First-principles data

| crystal | space group | case | theory | result | lab value |
|---|---|---|---|---|---|
| InGaO2 | R-3m | - | DFT (PBEsol) | volume 12.7 Å³ per atom | - |
| hcp Ag | P6₃/mmc, No. 194 | (0001) biaxial strain, ε = +1% | DFT (r2SCAN) | volume 17.5 Å³ per atom | unstrained Ag (P63/mmc): volume 17.81 Å³/atom (diffraction) |
| cubic Al₄OsRu₃ | Im3̄m, No. 229 | - | DFT (PBEsol) | bulk modulus 229 GPa | - |
| rhombohedral CuScO₂ | - | - | PET-OMAD-S (machine-learned potential) | elastic constant C44 7.02 GPa; Poisson's ratio (Hill average) 0.396; longitudinal speed of sound in a polycrystal 6.317 km/s; transverse speed of sound in a polycrystal 2.623 km/s; elastic Debye temperature 380.1 K | - |
| cubic Ni₄LuY₃Sb₄ | P4̄3m, No. 215 | - | PBE0 | calculated band gap 1.18 eV | - |
| trigonal Al₂CaSi₂ | P3̄m1, No. 164 | - | DFT (r2SCAN) | density of states within about 0.2 eV of the Fermi level 0.091 states/eV per atom | - |
| B11 AgZr | - | - | DFT (r2SCAN) | resistivity times mean free path, ρλ (in the basal plane) 11.99 10⁻¹⁶ Ω m²; resistivity times mean free path, ρλ (along c) 16.63 10⁻¹⁶ Ω m² | - |
| rhombohedral SnPbSeTe | R3m, No. 160 | - | DFT-LDA | energy of formation -0.39 eV per atom | - |
| trigonal Ga₃Pt₂ | P3̄m1, No. 164 | (0001) biaxial strain, ε = +1.5% | DFT (r2SCAN) | density of states within about 0.2 eV of the Fermi level 0.224 states/eV per atom; Drude plasma energy (mean over directions) 5.381 eV; Drude plasma energy (in the basal plane) 5.798 eV; Drude plasma energy (along c) 4.432 eV; resistivity times mean free path, ρλ (mean over directions) 16.69 10⁻¹⁶ Ω m²; resistivity times mean free path, ρλ (in the basal plane) 14.81 10⁻¹⁶ Ω m² | - |
| NaCl-type LiH | - | pressurized to 10 GPa | DFT (PBE) | volume 6.7 Å³ per atom | LiH (Fm-3m) at ambient pressure: volume 8.45 Å³/atom (diffraction) |
| cubic Ta | Im3̄m, No. 229 | - | PET-OMAD-S (machine-learned potential) | volume 17.7 Å³ per atom | volume 18.06 Å³/atom (diffraction) |
| cubic RuPdGe | F4̄3m, No. 216 | - | PET-OMat-S (machine-learned potential) | energy of formation -0.13 eV per atom | - |